Simulation summary

When an AlSb(110) slab (t_film = 13.1 Å) is calculated with HSE06@PBE, the theoretical band gap is 1.2 eV. Experimentally, bulk AlSb (F-43m) has a band gap of 1.6 eV.
We ran rev-vdW-DF2 on a Ga5P4As(010) slab in No. 8 (t_film = 7.9 Å) and found that its theoretical band gap is 1.2 eV. As measured, bulk GaP0.8As0.2 (alloy, F-43m) has a band gap of 2.06 eV (polycrystal, indirect, photovoltaic and luminescence).
When a wurtzite SiGe(11-20) slab (H-terminated 5.9 Å slab) is calculated with HSE06@PBE, the theoretical band gap is 2.8 eV. Measurements on Si0.5Ge0.5 (alloy, amorphous) find an optical gap of 1.45 eV (film, hydrogenated a-Si,Ge:H, about 50 at.% Ge, glow discharge, Tauc plot).
When CdHgZn2S4 in No. 6 is calculated with revTPSS, the theoretical band gap is 1.0 eV.
We ran PBE+D3(BJ) on GaAlAsSb in No. 160 and found that its theoretical band gap is 0.4 eV.
We ran HSE06@PBE on Ge2SSe in No. 26 and found that its theoretical band gap is 1.5 eV. When Ge2SSe (alloy, Pnma) is measured, the band gap is 1.38 eV (polarised absorption and photoreflectance).
When the (001) surface of CsBSe3 in P21/c (5.9 Å film) is calculated with PBE0@PBE, the theoretical band gap is 3.4 eV.
We ran LDA on a Ni3Fe(100) slab in No. 139 (t_film = 7.0 Å) and found that its theoretical band gap is 0.0 eV.
We ran HSE06 on the (11-20) surface of rhombohedral Al4C3 in R-3m (6.7 Å film) and found that its theoretical band gap is 2.2 eV. In the lab, bulk Al4C3 (R-3m) shows a band gap of 3.0 eV (approximate value).
We ran PBE0@PBE on a 2D form of HfPtS2Se2 in No. 6 (2-layer) and found that its theoretical band gap is 1.6 eV.
When zircon-type HfSiO4 is calculated with HSE06@PBE, the theoretical band gap is 7.4 eV. In the lab, HfSiO4 (amorphous) shows a band gap of 6.0 eV.
We ran GW (G₀W₀@PBEsol) on luzonite AlGa3As4 in No. 215 and found that its theoretical band gap is 1.2 eV. As measured, Ga0.75Al0.25As (alloy, F-43m) has a band gap of 1.81 eV (film, 300 K, direct, reflectivity).
We ran PBE+D3(BJ) on a 2D form of 1T-SnSSe (5-layer) and found that its theoretical band gap is 0.3 eV. Experiment gives SnSSe (alloy, P-3m1) a band gap of 1.59 eV (nanostructure, diffuse reflectance).
When Pb3SSeTe in No. 107 is calculated with HSE06@PBE, the theoretical band gap is 0.5 eV.
We ran PBEsol on a Ti2Mo2CN3(100) slab in No. 44 (t_film = 4.3 Å) and found that its theoretical band gap is 0.0 eV.
We ran BLYP on the (010) surface of TiVSi4 in Amm2 (5.2 Å film) and found that its theoretical band gap is 0.0 eV.